According to r²SCAN, a Zr₃SnC(010) slab (space group Cmcm) has a work function of 4.71 eV.
At the r2SCAN+rVV10 level, an ordered Mg₀.₂₅Hg₀.₂₅Cd₀.₅Se(102) slab (space group I4̄2m) shows a surface energy of 0.47 J/m2.
At the r2SCAN+rVV10 level, an ordered Mg₀.₈Cd₀.₂Te(132) slab (space group I4̄) shows a surface energy of 0.45 J/m2.
According to r²SCAN, SrZnO₂ (space group Pnma) has a lattice thermal conductivity along a at 300 K by the Boltzmann equation in r2SCAN of 5.26 W/(m K), a lattice thermal conductivity along b at 300 K by the Boltzmann equation in r2SCAN of 6.48 W/(m K), a lattice thermal conductivity along c at 300 K by the Boltzmann equation in r2SCAN of 3.89 W/(m K), a free path beyond which half of the heat is carried at 300 K by the Boltzmann equation in r2SCAN of 24.9 nm, a mean lattice thermal conductivity with one isotope of each element at 300 K by the Boltzmann equation in r2SCAN of 5.27 W/(m K) and a share of the heat-carrying phonons' scattering that is by four-phonon collisions at 300 K by the Boltzmann equation in r2SCAN of 6.0 %.
According to Boltzmann equation in r2SCAN+U, with Sr's mass set to 300, SrV₄O₉ (space group P4/n) (temperature: 600, mass of: Sr, mass: 300.0) (remark: without scattering by spins) has a mean lattice thermal conductivity at 600 K by the Boltzmann equation in r2SCAN+U, with one element's mass changed of 2.72 W/(m K), a lattice thermal conductivity in its best direction at 600 K by the Boltzmann equation in r2SCAN+U, with one element's mass changed of 3.34 W/(m K), a lattice thermal conductivity in its worst direction at 600 K by the Boltzmann equation in r2SCAN+U, with one element's mass changed of 1.47 W/(m K), a ratio of the best direction's lattice thermal conductivity to the worst's at 600 K by the Boltzmann equation in r2SCAN+U, with one element's mass changed of 2.27, a mean lattice thermal conductivity with one isotope of each element at 600 K by the Boltzmann equation in r2SCAN+U, with one element's mass changed of 2.74 W/(m K) and a lattice thermal conductivity along a at 600 K by the Boltzmann equation in r2SCAN+U, with one element's mass changed of 3.34 W/(m K).
At the HSE level, Ca₂Cu(PO₄)₂ (space group P1̄) shows a highest vibration at Γ, without the longitudinal shift, in HSE06 of 1097 cm⁻¹, a strength of the strongest infrared line in HSE06 of 1774 km/mol per formula unit, a strength per volume of all the infrared lines in HSE06 of 44.87 km/mol per Å³ and a share of the strongest infrared line in the strength of all, in HSE06 of 23 %.
According to r²SCAN, the (2-1-12) surface of Zr2O (space group P312) has a surface energy of 1.83 J/m2.
At the r2SCAN+U level, Mg4Co3Al2Sn3O16 (space group Cm) shows a shear modulus of 54 GPa and a Young's modulus of 142 GPa.
At the r²SCAN level, CuZn2GaS4 (space group I-42m) shows a volume of 19.1 Å³/atom. Experimentally, CuZn2GaS4 (I-42m) has a volume of 19.03 Å³/atom (299 K, diffraction).
At the HSE level, Cd₂BeO₃ (space group Cmc2₁) shows a calculated least direct gap of 2.41 eV, a density of 6.47 g/cm³ and an energy above competing phases of 60 meV/atom.
At the r2SCAN, for the best-conducting or the mean polarisation level, La₃Pt₄In₇ (space group C2/m) (remark: above a zero of ε1 at 4.25 eV that is too damped to count) shows an energy of the lowest plasmon for the best-conducting or the mean polarisation of 12.33 eV.
According to r2SCAN+U, Zn₂CoSiO₅ (space group C2/m) has a shear modulus of 44.9 GPa and a Young's modulus of 120 GPa.
At the r²SCAN level, the (10-2) surface of CdP4 (space group P21/c) shows a surface energy of 0.70 J/m2.
At the r2SCAN+rVV10, with independent particles level, 1T-TaSe₂ shows a film's extinction coefficient k at 365 nm of 0.76 and a film's refractive index n at 365 nm of 2.59.
At the r2SCAN+rVV10 level, KLaTe₂ (space group R3̄m) shows a volume of 38.4 Å³/atom. Experiment gives it a volume of 38.36 Å³/atom (diffraction).
According to derived from displacements and Berry phases for the dielectric response (r2SCAN), ZnMnSi₂O₆ (space group C2/c) has a lowest polar vibration of 81 cm⁻¹.